Simulation summary

| Crystal | Space group | Case | Method | Remark | Result | measured |
|---|---|---|---|---|---|---|
| MgZnO2 | P3m1 | - | DFT (PBEsol) | doubtful: it includes the strain energy of another functional's geometry | relative total energy (Pmn21 phase taken as zero) 0.030 meV atom⁻¹ | - |
| Sn2GeSi | C2/m | +1.5% biaxial strain in the (100) plane | DFT (PBE) | - | cell length a 14.12 Å; cell parameter along the b axis 4.377 Å; unit-cell edge length c 7.712 Å; volumetric mass density 4.786 g cm⁻³; ⟨dNN⟩ 2.569 Å; minimum first-shell distance around Sn 2.668 Å | - |
| CaMg14Nb | P-6m2 | +1.6% biaxial strain in the (0001) plane | r2SCAN+D3(BJ) | - | cell volume per atom 22.9 A^3/atom | - |
| LaYAl2O6 | I-42m | -0.8% uniaxial strain along [100] | DFT (PBEsol) | - | cell volume per atom 10.4 A^3/atom | - |
| CaCuP | P63/mmc | +0.5% biaxial strain in the (0001) plane | r2SCAN meta-GGA | - | cell length a 4.034 Å; unit-cell edge length c 7.873 Å; volumetric mass density 4.029 g cm⁻³; ⟨dNN⟩ 2.569 Å; minimum first-shell distance around Ca 3.049 Å; maximum first-shell Ca–neighbour separation r_max 3.049 Å | unstrained CaCuP (P63/mmc): a = 4.06, c = 7.811 Å (powder XRD) |
| ScGe2InTe5 | P3m1 | - | DFT-LDA | doubtful: it includes the strain energy of another functional's geometry | ΔEf -0.41 eV per atom | - |
| Cs3La3Si2I4 | Cc | +1% biaxial strain in the (001) plane | PET-MAD-S 1.6 (machine-learned potential) | - | cell volume per atom 44.6 A^3/atom | - |
| Mo5Ag | P2/m | - | DFT (PBE) | - | ΔEf 0.23 eV per atom | - |
| TaNb | P4/nmm | P4/nmm order with 75% unlike pairs | DFT (PBE) | - | volumetric mass density 12.50 g cm⁻³; ⟨dNN⟩ 2.863 Å; cell length a 3.316 Å; unit-cell edge length c 13.24 Å | - |
| Hf3TiO8 | P-4m2 | - | MACE-MPA-0+D3(BJ) (machine-learned potential) | - | ΔEf -3.57 eV per atom | - |
| InCu3O2 | R-3m | +1.2% biaxial strain in the (0001) plane | CHGNet 0.3.0 (machine-learned potential) | - | wavenumber of the lowest-lying optical phonon at the Brillouin zone centre (negative if imaginary) 57.67 1/cm | - |
| Ti5MoN6 | C2/m | - | r2SCAN meta-GGA | - | minimum first-shell distance around Mo 2.128 Å; maximum first-shell Mo–neighbour separation r_max 2.190 Å | - |
| ZrNbW2N4 | Pmm2 | -0.5% biaxial strain in the (001) plane | DFT (PBEsol) | - | cell volume per atom 10.4 A^3/atom | - |
| Ta2NbVO10 | Pm | - | DFT (PBE) | - | directional harmonic mean hole mass ⟨1/mh*⟩⁻¹ 1.921 m_0 | - |
| WMo3N2 | Cm | -4.5% biaxial strain in the (001) plane | DFT (PBE) | - | cell volume per atom 11.8 A^3/atom | - |
| TmFe2In | Fm-3m | - | PET-OMat-S (machine-learned potential) | without LO-TO splitting | highest optical phonon frequency at Γ 187 1/cm | - |
| WMoSi4 | Cmmm | +1.5% biaxial strain in the (100) plane | DFT (PBE) | - | average DOS within approximately ±0.2 eV of the Fermi level 0.089 states/eV per atom | - |
| InGa3Al2N6 | Cm | -1% uniaxial strain along [010] | DFT (PBEsol) | doubtful | directional harmonic mean hole mass ⟨1/mh*⟩⁻¹ 0.589 m_0 | - |
| FeCoPtNi | Pmmm | -1.5% uniaxial strain along [010], other dimensions held | DFT (PBEsol) | - | total magnetic moment per atom 1.37 Bohr magnetons per atom | unstrained FeCoPtNi (alloy, Fm-3m): saturation moment per atom = 1.452 μB (50 K, isothermal magnetization) |
| WRuCuAl | Pmmm | at 5 GPa | r2SCAN meta-GGA | - | cell length a 2.953 Å; cell parameter along the b axis 4.287 Å; unit-cell edge length c 4.317 Å; volumetric mass density 11.41 g cm⁻³; ⟨dNN⟩ 2.603 Å; minimum first-shell distance around Al 2.603 Å | - |
| Hf3Si3N8 | P-6 | - | DFT (PBE) | - | volumetric mass density 6.343 g cm⁻³; ⟨dNN⟩ 1.837 Å; cell length a 8.360 Å; unit-cell edge length c 3.165 Å; average nearest-neighbor distance at the 4-coordinate Hf site 2.028 Å | - |
| cubic CaZrO3 | Pm-3m | - | LAK | - | cell volume per atom 14.2 A^3/atom | volume = 12.99 Å³/atom (diffraction) |
| MoPt2Si3 | Pmc21 | - | WC | - | average DOS within approximately ±0.4 eV of the Fermi level 0.211 states/eV per atom | - |
| WTeS6 | P4/mmm | - | PET-MAD-S 1.6 (machine-learned potential) | - | Voigt–Reuss–Hill shear modulus 18.99 GPa; Hill Young's modulus EH 50.92 GPa; single-crystal elastic constant C11 181.1 GPa; single-crystal elastic constant C12 18.83 GPa; single-crystal elastic constant C13 10.04 GPa; single-crystal elastic constant C33 79.08 GPa | - |
| In2GaAlN4 | P3m1 | P3m1 order with 30% unlike pairs | DFT (PBEsol) | - | calculated bandgap 0.46 eV | - |
| Na2LiCrF6 | Fm-3m | - | r2SCAN meta-GGA | - | largest local magnetic moment (spin contribution) 2.850 μ_B | - |
| KLaHf2O6 | Fm-3m | at 12 GPa | r2SCAN meta-GGA | - | cell length a 8.059 Å; volumetric mass density 8.006 g cm⁻³; ⟨dNN⟩ 2.182 Å; minimum first-shell distance around O 2.015 Å; maximum first-shell O–neighbour separation r_max 2.015 Å; dilatation ΔV/V -5.706 % | - |
| TaTe2 | - | sheet | revPBE | doubtful | average DOS within approximately ±0.2 eV of the Fermi level 0.651 states/eV per atom | - |
| manganese thiochromite (MnCr2S4) | C2/m | +1.2% uniaxial strain along [010] | CHGNet 0.3.0 (machine-learned potential) | - | cell volume per atom 17.7 A^3/atom | unstrained MnCr2S4 (Fd-3m): volume = 18.45 Å³/atom (diffraction) |
| CrTaNbC3 | Amm2 | spins ferromagnetic | DFT (PBEsol) | - | ΔEf -0.34 eV per atom | - |
| MnVS2Se2 | P-6m2 | - | PBE+D3(BJ) | not the ground state | total magnetic moment per atom 0.32 Bohr magnetons per atom | - |
| Cu2Al2SSe3 | C2 | on the lattice of Cu2Ga2SSe3 | DFT (PBE) | - | ⟨dNN⟩ 2.367 Å; average nearest-neighbor distance at the 4-coordinate Al site 2.411 Å | - |